Calculated properties

WC-type NbN (space group P-6m2), on the lattice of WN by DFT-PBE → density of states at the Fermi level 0.095 states/eV per atom
In5GaAs6 (space group Cm) by hybrid DFT (HSE06) → calculated smallest direct gap 0.249 eV
tetragonal WO3 (space group P4/ncc) by DFT-PBE → volume 14.2 Å³/atom [measured: volume = 13.74 Å³/atom (diffraction)]
LiMo3S6 (space group P-3m1) by GFN1-xTB (tight binding) → density of states within about 0.2 eV of the Fermi level 0.671 states/eV per atom
VNiGe2Si2 (space group F222) by DFT-PBEsol → density of states within about 0.2 eV of the Fermi level 0.828 states/eV per atom
Sc7InN8 (space group C2/m) by DFT-PBE → formation energy -1.62 eV/atom
SnHfS2Se2 (space group P2/m) by DFT (LDA) → lowest optical phonon at the zone centre (negative if imaginary) 42.29 cm⁻¹
C15 ZrNi2 by DFT-PBE → density 8.209 g/cm³, mean distance to the nearest neighbour 2.603 Å, lattice constant a 6.963 Å, mean distance from the Ni site to its 6 nearest neighbours 2.462 Å [measured: a = 6.902 Å (C15, X-ray diffraction)]
TeO3 (space group R-3c), -4.5% biaxial strain in the (0001) plane, other dimensions held by SevenNet-0 (machine-learned potential) → energy relative to the unstrained cell 28.25 meV/atom, mean in-plane stress, positive in tension -9.705 GPa
Ge by PW91 → transverse speed of sound in a polycrystal 2.897 km/s, elastic Debye temperature 330.0 K [measured: transverse speed of sound = 3.2 km/s (cubic), Debye temperature = 360 K (3-layer polytype, calorimetric, fitted where Cm = half of 3R)]
Ce2GaSb4As (space group I4mm) by PET-OMat-S (machine-learned potential) → elastic constant C44 19.49 GPa, Poisson's ratio (Hill average) 0.344, longitudinal speed of sound in a polycrystal 3.434 km/s, transverse speed of sound in a polycrystal 1.676 km/s, elastic Debye temperature 191.6 K
LiVF4 (space group I41md), +1.2% biaxial strain in the (100) plane by DFT-PBEsol → lattice constant c 6.142 Å, density 3.398 g/cm³, mean distance to the nearest neighbour 1.921 Å, shortest distance from F to its first shell of neighbours 1.887 Å, longest distance from F to its first shell of neighbours 2.244 Å, strain normal to the (100) plane -0.579 %
NaLiTaNbO6 (space group C2), -0.5% uniaxial strain along [001] by DFT-PBE → longest distance from Ta to its first shell of neighbours 2.053 Å, mean transverse strain 0.037 %
LaLuAl2O6 (space group I-42m), -2% biaxial strain in the (001) plane by PBE+D4 → electron effective mass 0.64 m_e
PbCdF4 (space group P4/mmm) by DFT-PBE → bulk modulus 79 GPa
LiZnPSe4 (space group I-4), on the lattice of LiZnPS4 by hybrid DFT (HSE06) → calculated smallest direct gap 2.651 eV
trigonal PtBi2 (space group P31m), -4.5% biaxial strain in the (0001) plane by DFT (r2SCAN) → lattice constant a 6.330 Å, lattice constant c 6.737 Å, density 13.06 g/cm³, mean distance to the nearest neighbour 2.786 Å, shortest distance from Bi to its first shell of neighbours 2.765 Å, longest distance from Bi to its first shell of neighbours 2.836 Å [measured: unstrained PtBi2 (pyrite, Pa-3): density = 13.526 g/cm³ (298 K); unstrained PtBi2 (trigonal layered, noncentrosymmetric P31m): a = 6.571, c = 6.171 Å (single crystal, single-crystal X-ray diffraction)]
CGe2Si2 (space group R3m), at 1 GPa by rev-vdW-DF2 → calculated band gap 0.00 eV
HfTiO4 (space group I41/amd), on the lattice of HfSiO4 by DFT-PBE → calculated smallest direct gap 4.009 eV
Ag3Zn3CdSn (space group Pmm2) by SevenNet-0 (machine-learned potential) → volume 19.1 Å³/atom
TiSeTe (space group R3m) by DFT (r2SCAN) (remark: doubtful: it includes the strain energy of another functional's geometry) → formation energy -0.93 eV/atom
InTaS2Se2 (space group Pm) by DFT (LDA) (remark: doubtful: it includes the strain energy of another functional's geometry) → formation energy -0.67 eV/atom
Al6P5N (space group P31m), -1.2% biaxial strain in the (0001) plane by HSE06@PBE → calculated smallest direct gap 2.529 eV
WAsO5 (space group Pnma) by DFT-PBEsol (remark: doubtful) → density of states within about 0.4 eV of the Fermi level 0.313 states/eV per atom